Simulation summary

SevenNet-l3i5 (machine-learned potential) gives Fe17Sc2C3 [R-3m] a mean atomic volume of 11.7 A^3/atom.
r2SCAN meta-GGA predicts that Co2Hf3Si3 [Cmcm] has a mean density of states in a window of roughly ±0.4 eV centred on EF of 0.667 states/eV per atom.
PET-OMat-S (machine-learned potential) predicts that Al3GaIn2N6 [Cm] (remark: without LO-TO splitting) has a maximum zone-center phonon frequency (no LO-TO splitting) of 717 cm^-1.
DFT (PBE) gives MgZn5Te6 [Pmm2] (remark: doubtful: the cell isn't fully relaxed) a harmonic mean of the directional hole effective masses of 0.184 m_e.
vdW-DF2 predicts that wurtzite GaN [P63mc] (-1.5% biaxial strain in the (0001) plane) has a lowest ω_opt(Γ) (< 0 if imaginary) of 139.0 cm^-1.
GFN1-xTB (tight binding) predicts that 3C-Ag has a GH of 23.73 GPa, an E_Hill of 66.55 GPa, a C11 of 133.2 GPa, a C12 of 103.6 GPa and a C44 of 32.61 GPa. As measured, it has a shear modulus of 30 GPa (fcc), a Young's modulus of 80 GPa (fcc, 293 K), a C11 of 124 GPa (single crystal, 300 K), a C12 of 89.7 GPa (fcc, single crystal, 298 K) and a C44 of 46 GPa (fcc, single crystal).
BLYP predicts that ZnCd4SeS4 [Cm] (-1.2% uniaxial strain parallel to [010]) has a computed minimum vertical band gap of 0.814 eV.
DFT (PBE) gives Sn2CuAgNi4 [P4/mmm] ((100) in-plane biaxial strain of -3%, no out-of-plane cell relaxation) a mean density of states in a window of roughly ±0.2 eV centred on EF of 0.544 states/eV per atom, an elastic strain energy of 28.37 meV atom⁻¹ and an average in-plane normal stress (+ tensile, − compressive) of -11.57 GPa.
PBE+SOC predicts that MoVC2 [P4/mmm] ((110) biaxial strain, ε = +2.25%) has a mean density of states in a window of roughly ±0.2 eV centred on EF of 0.616 states/eV per atom and a mean Fermi speed of 4.922 10⁵ m/s.
DFT (PBEsol) predicts that Ge5Si9 [R3m] ((10-10) in-plane biaxial strain of +1%, no out-of-plane cell relaxation) has a mean NN distance of 2.387 angstrom, a minimum distance from Ge to its nearest neighbors of 2.399 angstrom and a longest Ge bond length in the first coordination shell of 2.471 angstrom.
HSE06@PBE predicts that Fe2P-type BaCl2 (-0.5% uniaxial strain parallel to [11-20]) has a computed bandgap energy of 5.84 eV.
PET-OMat-S (machine-learned potential) predicts that ScCo4Si [P-6m2] (-2.4% biaxial strain in the (0001) plane) has an elastic strain energy of 12.29 meV atom⁻¹ and an average in-plane normal stress (+ tensile, − compressive) of -6.597 GPa.
MACE-MPA-0 (machine-learned potential) gives ZrTa2HfN4 [Cmmm] (at 3 GPa) a mean atomic volume of 11.3 A^3/atom.
DFT (PBEsol) gives AlIn3P3As [P1] a mean atomic volume of 24.7 A^3/atom.
GW (G0W0@PBEsol) predicts that SnSe2 [Ibam] has a computed bandgap energy of 2.34 eV. Experiment gives SnSe2 (trigonal, P-3m1) a band gap of 0.97 eV.
DFT (PBEsol) predicts that Ni4GeSn [P-6m2] (P = 5 GPa) has a mean atomic volume of 12.2 A^3/atom.